DFT results

When the point defect In_Si in Cu₂ZnSiS₄ (space group Pmn2₁) (site fraction 1/4) is calculated with r2SCAN+rVV10, the computed widest gap near the Fermi level is 1.643 eV and the computed gap between filled and empty levels is 0.000 eV. In the lab, undoped Cu2ZnSiS4 (orthorhombic, wurtzite-derived, Pmn21) shows a band gap of 2.94 eV.
We ran HSE06 on Gd substituting for La (site 1 of 2) in La2W2O9 (space group P-1) (1 in 4) and found that its computed widest gap near the Fermi level is 4.398 eV, its computed gap between filled and empty levels is 4.398 eV, its net spin moment of the cell is 7 μB and its largest spin moment on one atom is 6.849 μB.
When a two-dimensional structure of In₄Se₃S is calculated with HSE12s, the computed widest gap near the Fermi level is 2.401 eV and the computed gap between filled and empty levels is 2.401 eV.
We ran HSE06 on a neutral Te vacancy in a sheet of PtTeCl2 (32-atom cell) and found that its computed widest gap near the Fermi level is 2.712 eV and its computed gap between filled and empty levels is 2.712 eV.
When Cd₃Ga₂HfO₈ (space group Cm) is calculated with r2SCAN+D3(BJ)-ATM, the computed widest gap near the Fermi level is 1.682 eV and the computed gap between filled and empty levels is 1.682 eV.
When SrLaAsSe (space group R3m) is calculated with HLE17, the computed widest gap near the Fermi level is 1.219 eV and the computed gap between filled and empty levels is 1.219 eV.
When the point defect Au_Se in β-InSe (space group P6₃/mmc) (site fraction 1/16) is calculated with r2SCANh (remark: doubtful), the computed widest gap near the Fermi level is 0.826 eV, the net spin moment of the cell is 0.500 μB and the largest spin moment on one atom is 0.053 μB. In experiments on undoped InSe (P63/mmc), the band gap is 1.28 eV.
We ran HSE06 on the point defect Fe_Si (site 1 of 2) in beta-B₃Si (site fraction 1/8) (remark: doubtful) and found that its computed widest gap near the Fermi level is 0.583 eV and its computed gap between filled and empty levels is 0.583 eV. Experimentally, undoped B3Si (Imma) has a band gap of 2.0 eV (diffuse reflectance).